Calculations on AlGaScN3 [P63mc] with r2SCANh yield a theoretical minimum direct band gap of 4.146 eV.
With MS2, we obtain for Ga3PAs2 [P3m1] (+1% strain applied along the [0001] axis) a theoretical minimum direct band gap of 1.123 eV.
Calculations on Al2InAs3 [Imm2] (under an applied pressure of 4 GPa) with DFT (r2SCAN) yield a theoretical minimum direct band gap of 1.766 eV.
Calculations on Sr4Zn2SbAsBi2 [Cm] with DFT (r2SCAN) yield a theoretical minimum direct band gap of 0.567 eV.
With hybrid DFT (HSE06), we obtain for Mg4GeTe3S2 [Cm] a theoretical minimum direct band gap of 1.155 eV.
Calculations on SnPt2S4Se2 [P3m1] (+3% uniaxial strain along [1-100]) with optB88-vdW yield a theoretical minimum direct band gap of 0.838 eV.
With hybrid DFT (HSE06), we obtain for Mg3BN3 [P4/mmm] (-1.6% biaxial strain in the (001) plane) a theoretical minimum direct band gap of 1.746 eV.
Calculations on InGaN2 [Pmn21] with hybrid DFT (HSE06) yield a theoretical minimum direct band gap of 1.539 eV. In experiments on In0.5Ga0.5N (alloy, wurtzite, P63mc), the band gap is 1.75 eV (film, 295 K, optical absorption).
With DFT (r2SCAN), we obtain for LiGaO2 [I-42d] a theoretical minimum direct band gap of 3.957 eV. When LiGaO2 (orthorhombic, Pna21) is measured, the band gap is 5.6 eV.
Calculations on AlBr2 [C2/m] with r2SCAN+D3(BJ) (remark: doubtful: it relaxed to a cell whose proportions differ from the given one's by over 8%) yield a theoretical minimum direct band gap of 3.979 eV.
Calculations on zinc(II) iodide [P-3m1] (at the lattice parameters of ZnAt2) with LDA (VWN) yield a theoretical minimum direct band gap of 2.195 eV. In experiments on unstrained ZnI2 (I41/acd), the band gap is 4.75 eV.
With DFT (PBEsol), we obtain for beta-cristobalite silicon(IV) oxide [I-42d] (+3% strain along [100], no Poisson relaxation) a theoretical minimum direct band gap of 5.656 eV. In the lab, unstrained SiO2 (P42/mnm) shows an optical gap of 8.75 eV (single crystal, 290 K, optical absorption threshold).
Calculations on Ca2La4SrBaO10 [I422] with hybrid DFT (HSE06) yield a theoretical minimum direct band gap of 4.480 eV.
With HISS, we obtain for Bi4As2Se3O [Cm] a theoretical minimum direct band gap of 0.975 eV and a m_h* (harmonic average over directions) of 0.287 m_0.
Calculations on cubic perovskite strontium metasilicate with PBEsol+SOC yield a theoretical minimum direct band gap of 3.673 eV.
With DFT (PBEsol), we obtain for Sr2LaTaO6 [C2/m] (on the lattice of Ba2LaTaO6) a theoretical minimum direct band gap of 3.754 eV.
With DD-r2SCANH+SOC, we obtain for TiAg2Rb2Se4 [C222] (at the lattice parameters of K2Ag2TiSe4) a theoretical minimum direct band gap of 2.981 eV.
Calculations on Zn2KBSe3Cl2 [R32] with DD-RSH-CAM yield a theoretical minimum direct band gap of 4.457 eV.
With hybrid DFT (HSE06), we obtain for lanthanum orthotantalate [Cmc21] (biaxial ε_∥ = -2.4%, (010) plane) a theoretical minimum direct band gap of 5.272 eV.
Calculations on silver thioaluminate [R-3m] (biaxial ε_∥ = +1%, (0001) plane) with DFT (PBEsol) yield a theoretical minimum direct band gap of 2.322 eV. Experimentally, unstrained AgAlS2 (chalcopyrite, I-42d) has a band gap of 3.13 eV.
With r2SCANh, we obtain for Al2Sr3As3P [C2] (+2.4% strain applied along the [100] axis) a theoretical minimum direct band gap of 1.978 eV.
With hybrid DFT (HSE06), we obtain for PbSrNa2Br6 [R3] a theoretical minimum direct band gap of 4.871 eV.
With HSEsol, we obtain for zircon-type ScVO4 [I41/amd] a theoretical minimum direct band gap of 4.063 eV. In experiments on it, the optical gap is 3.49 eV (77 K, lowest band of the luminescence excitation spectrum).
With DFT (r2SCAN), we obtain for GaIn2Na3O6 [C2/m] (at the lattice parameters of Ag3In2GaO6) a theoretical minimum direct band gap of 1.543 eV.
Calculations on Ga7PSb6 [I-4m2] (on the lattice of Al7PSb6) with hybrid DFT (HSE06) yield a theoretical minimum direct band gap of 0.672 eV.
Calculations on MgZnSn2As4 [I-4] with DFT (LDA) (remark: doubtful: the gap is so narrow that the bands may be crossed or inverted) yield a theoretical minimum direct band gap of 0.139 eV.
With hybrid DFT (HSE06), we obtain for barium metatantalate [P4/mmm] a theoretical minimum direct band gap of 3.965 eV. As measured, BaTa2O6 (tetragonal, P4/mbm) has a band gap of 3.8 eV.
Calculations on YHBrI [P63mc] with GW (G₀W₀@HSE06) yield a theoretical minimum direct band gap of 5.296 eV.
With hybrid DFT (HSE06), we obtain for Cu2MgGeSe3Te [Cm] (at the lattice parameters of MgCu2SiSe3Te) a theoretical minimum direct band gap of 1.211 eV.
With RS-DDH, we obtain for Mg2TiO4 [C2/m] (on the lattice of Mg2HfO4) a theoretical minimum direct band gap of 4.828 eV.
Calculations on Ga5AlP6 [P3m1] with DD-r2SCANH yield a theoretical minimum direct band gap of 2.418 eV.
Calculations on LiAgO2 [C2/c] with AM05 yield a theoretical minimum direct band gap of 1.448 eV.